Calculated properties

NaPaN2 (R-3m) | DFT-r2SCAN | average volume per atom 16 Å³ per atom
ZnGa2GeP4 (I-42m, #121) | DFT-r2SCAN | average volume per atom 20 Å³ per atom
Ti4Ni2O (titanium nickel oxide) (R3m, #160) | DFT-r2SCAN | average volume per atom 13 Å³ per atom; vs lab value: Ti4Ni2O (Fd-3m): volume 12.98 Å³/atom (diffraction)
Re6ZnAl2 (I4/mmm) | DFT-r2SCAN | average volume per atom 14 Å³ per atom
Sc5Co2Bi (P4/mmm) | r2SCAN+rVV10 | average volume per atom 20 Å³ per atom
La2Y2O5(O2) (P-3m1, #164) | DFT-r2SCAN | average volume per atom 15 Å³ per atom
YBiHf2O8 (yttrium bismuth hafnium oxide) (P2, #3) | DFT-r2SCAN | average volume per atom 13 Å³ per atom
Sc5Cu2Bi (P4/mmm) | DFT-r2SCAN | average volume per atom 21 Å³ per atom
Y2BiInTa2O12 (P2/c, #13) | DFT-PBEsol | average volume per atom 12 Å³ per atom
Ti3P (titanium phosphide) (Pnma, #62) | DFT-PBEsol | average volume per atom 15 Å³ per atom